Computed values

## L12-ordered Ni₃Co
SOGGA results
volume: 10.3 Å³ per atom

## KBa₂TlI₆ (potassium barium thallium iodide) (#146)
PET-MAD-S 1.6 (machine-learned potential) results
elastic constant C44: 3.85 GPa
Poisson's ratio (Hill average): 0.403
longitudinal speed of sound in a polycrystal: 1.963 km/s
transverse speed of sound in a polycrystal: 0.792 km/s
elastic Debye temperature: 71.41 K

## intermetallic MgRhPdGa (#216)
r²SCAN results
volume: 14.3 Å³ per atom

## intermetallic AuBiIn (#216)
PET-OMat-S (machine-learned potential) results
lowest optical phonon at the zone centre (negative if imaginary): 77.72 cm⁻¹

## Si2Se2SO (C2)
r²SCAN results
lattice constant a: 10.02 Å
lattice constant b: 5.932 Å
lattice constant c: 5.241 Å
density: 3.216 g/cm³
mean distance to the nearest neighbour: 1.932 Å
mean distance from S to its 2 nearest neighbours: 2.138 Å

## ZnCN₂ (#166), ε_biax = -0.8% in the (112̄0) plane
PBEsol results
volume: 10.4 Å³ per atom
experimental value: unstrained ZnCN2 (I-42d): volume = 13.16 Å³/atom (293 K, diffraction)

## CdSnS₂ (cadmium tin sulfide) (#123)
rVV10 results
density of states within about 0.4 eV of the Fermi level: 0.176 states/eV per atom
highest zone-centre vibration of the computed cell: 233.8 cm⁻¹

## ordered Mg₀.₇₅Cd₀.₂₅O (#44)
PBEsol results
volume: 12.2 Å³ per atom

## AgCuZnPbSe₄ (#82)
HSE12 results
volume: 25.5 Å³ per atom

## NaInS₂ (sodium indium sulfide) (#166)
PBEsol results
energy of formation: -0.92 eV per atom

## intermetallic Ni₂Co₃ (#166)
rev-vdW-DF2 results
net moment: 1.22 μB per atom
experimental value: Co0.6Ni0.4 (alloy, Fm-3m): saturation moment per atom = 1.33 μB

## ZrTeS4 (P2/m)
LDA results
remark: doubtful: it includes the strain energy of another functional's geometry
energy of formation: -0.85 eV per atom

## intermetallic BaPd₂Pt₂Ag (#44)
r²SCAN results
remark: without LO-TO splitting
top optical phonon: 216 cm⁻¹

## intermetallic TiRu₂ (#227), cell parameters taken from TiCo₂
HSE06 results
density of states within about 0.2 eV of the Fermi level: 0.742 states/eV per atom

## Hf2ZrS3Se3 (P3m1), at 1 GPa
SG4 results
remark: doubtful: the gap is so narrow that the bands may be crossed or inverted
computed band gap: 0.14 eV

## Sr₂ZnAsBi (#11)
r²SCAN results
lowest optical phonon at the zone centre (negative if imaginary): 35.45 cm⁻¹
mean lattice thermal conductivity at 300 K: 1.377 W/(m K)
mean lattice thermal conductivity at 300 K with a single isotope of each element: 1.381 W/(m K)